Simulation summary

LaNi2Ge2 [I4/mmm, tetragonal] was studied in r2SCAN+rVV10, where its density equals 7.79 g/cm^3, its energy relative to competing phases equals -26 meV/atom, its cohesive energy Ec equals 5.15 eV/atom and its N(EF) equals 0.78 per eV per atom. Within r2SCAN+U, Sr5Cr4O9 [Amm2] is found to have a largest site-resolved magnetic moment of 2.84 Bohr magnetons, a magnetization of 0.00 T and an energy of the lowest non-ferromagnetic order relative to the ferromagnetic state of -222 meV per magnetic atom. Mg3SbAs [C2/m] was studied in r2SCAN+rVV10, where its density equals 3.21 g/cm^3, its energy relative to competing phases equals 54 meV/atom and its cohesive energy Ec equals 2.84 eV/atom. Within HSE, RaBaZrPoO6 [R3, rhombohedral] is found to have a mean atomic volume of 16.0 Å³/atom. Within r²SCAN, lithium potassium molybdate (KLiMoO4) [Cc, monoclinic] is found to have a net magnetic moment μ of 0.00 μB per atom. 8H-silicon carbide [P6_3mc, hexagonal] was studied in r²SCAN, where its calculated band gap equals 2.13 eV. In experiments on it, the band gap is 2.86 eV (8H, indirect, exciton gap). Within PBE0, NaTl2InF6 [Fm-3m, cubic] is found to have a net magnetic moment μ of 0.00 μB per atom. BiIrS [Pca2_1, orthorhombic] was studied in vdW-DF3-opt2, where its net magnetic moment μ equals 0.00 μB per atom. Within r²SCAN, La4NiSb2As2 [P63/mmc] is found to have a G-modulus of 37 GPa and a Young's modulus E of 95 GPa. NiSi3P4 [Fmm2, orthorhombic] was studied in GGA-PBE, where its mean atomic volume equals 17.7 Å³/atom. Experimentally, NiSi3P4 (I-42m) has a volume of 17.22 Å³/atom (diffraction). Within r²SCAN, K2Ta3Se9 [Amm2] is found to have a mean atomic volume of 29.6 Å³/atom. Hf5Os4Ir [P4/mmm, tetragonal] was studied in GGA-PBE, where its mean atomic volume equals 17.4 Å³/atom. Within r²SCAN, LiIrGe [Pnma] (no spin) is found to have a density of 9.53 g/cm^3, a cohesive energy Ec of 4.68 eV/atom and a N(EF) of 0.31 per eV per atom. Within GGA-PBE, EuIr2BeSi [I4mm, tetragonal] is found to have a bulk modulus B of 98 GPa. Within GGA-PBE, SrRh6As4 [P-6m2] is found to have a net magnetic moment μ of 0.00 μB per atom. Within r²SCAN, K2Au7As4 [C2, monoclinic] is found to have a ΔHf of -0.22 eV/atom. CaAuF5 [P-1, triclinic] was studied in r²SCAN, where its ΔHf equals -2.47 eV/atom. Within r²SCAN, Sr2TiVO6 [P4/mmm, tetragonal] is found to have a density of 5.29 g/cm^3, an energy relative to competing phases of 8 meV/atom and a N(EF) of 0.18 per eV per atom. Within r²SCAN, Mg2FeAl3S8 [Imm2, orthorhombic] is found to have a net magnetic moment μ of 0.00 μB per atom. Within r2SCAN+rVV10, Li5CuBi2 [I-42d] is found to have a ΔHf of -0.46 eV/atom. Within r²SCAN, K2PtP2 [Cmcm, orthorhombic] is found to have a density of 4.21 g/cm^3 and a cohesive energy Ec of 3.49 eV/atom. Within HSE, radium iodide (RaI2) [Pnma, orthorhombic] is found to have a calculated band gap of 4.40 eV. Within r²SCAN, Zr2CuAl3 [R-3m, rhombohedral] is found to have a ΔHf of -0.57 eV/atom. Ba2CaMoO6 [Fm-3m, cubic] was studied in G₀W₀@r2SCAN, before the exciton, where its calculated G0W0 band gap without excitonic effects equals 3.83 eV.